Simulation summary

| Compound | Symmetry | Case | Method | Formation energy [eV per atom] | measured |
|---|---|---|---|---|---|
| Mg$_2$Al$_4$ZrSiN$_8$ | P1, #1 | - | r²SCANh | -1.5 | - |
| Co$_2$Ni$_4$N | Cmmm, #65 | - | r²SCAN | 0.1 | - |
| Zn$_3$CrN$_4$ | P-43m, #215 | - | r²SCAN | -0.2 | - |
| InGaS$_3$ | Pnnm, #58 | - | r²SCAN+rVV10 | -0.8 | - |
| Mg$_2$(SO$_4$)S | P-1, #2 | - | r²SCAN+rVV10 | -2.0 | - |
| YFeGe | P4/nmm, #129 | - | r²SCAN | -0.6 | - |
| BiSc2F3 | P-1 | - | r²SCAN+rVV10 | -3.1 | - |
| Ba2CuTaTe5 | P1 | - | r²SCAN | -0.9 | - |
| Mn$_4$Al$_2$B$_4$PoO$_{12}$ | I-42m, #121 | - | r²SCAN+U | -2.5 | - |
| MnSb$_2$Se$_5$ | P2$_1$/m, #11 | - | r²SCAN+rVV10 | -0.4 | - |
| BiSbF | P2$_1$/c, #14 | - | r²SCAN+rVV10 | -1.1 | - |
| BiSnCl$_5$ | Pca2$_1$, #29 | - | r²SCAN+rVV10 | -1.2 | - |
| Fe$_2$PdSb$_6$ | P2$_1$, #4 | - | r²SCAN+rVV10 | -0.1 | - |
| VRe | Pm-3m, #221 | - | r²SCAN | -0.4 | - |
| CoRh$_2$ | P4$_2$/mnm, #136 | - | r²SCAN | 0.1 | - |
| indium monoselenide | P6$_3$/m, #176 | - | r²SCAN+rVV10 | -0.6 | InSe (R3m): formation enthalpy = -118 kJ/mol (powder, 298 K, standard enthalpy from Barin's thermochemical tables) |
| ordered Sr$_{0.5}$Ca$_{0.5}$AuAs | P-3m1, #164 | - | r²SCAN | -1.0 | - |
| CuTaO3 | R-3c | - | r²SCAN+U | -2.4 | - |
| Cu$_5$AlO$_4$ | P1, #1 | - | r²SCAN | -1.2 | - |
| Ag$_3$Cu$_2$F$_9$ | R-3c, #167 | - | r²SCAN | -1.4 | - |
| PtAu2CrO6 | Imma | - | r²SCAN+U | -0.9 | - |
| AgGaSnO$_2$ | Pca2$_1$, #29 | - | r²SCAN+rVV10 | -1.3 | - |
| Zr$_2$Nb$_4$Mn$_7$ | R-3m, #166 | - | r²SCAN | -0.1 | - |
| NiAl$_3$Ge$_3$ | P-3m1, #164 | - | GGA-PBEsol | -0.2 | - |
| Ag$_2$MnSe$_3$S | P1, #1 | - | r²SCAN+rVV10 | -0.4 | - |
| TcAg$_2$Zn | P4/nmm, #129 | NM calculation | r²SCAN | 0.0 | - |
| CaTiP2O6 | #149 | - | r²SCAN+U | -2.7 | - |
| Mg$_4$Co$_8$Si$_{16}$O$_{39}$(CN)F$_9$ | P1, #1 | - | r²SCAN+U+rVV10 | -2.7 | - |
| La$_2$Ge$_3$N$_4$ | P-42$_1$m, #113 | - | r²SCAN | -0.8 | - |
| Ba2YOsO6 | Fm-3m | - | r²SCAN | -2.8 | - |
| Te$_2$Se$_2$O$_3$ | P1, #1 | - | r²SCAN+rVV10 | -0.7 | - |
| Ni2MoSe5 | P3m1 | - | r²SCAN+rVV10 | -0.5 | - |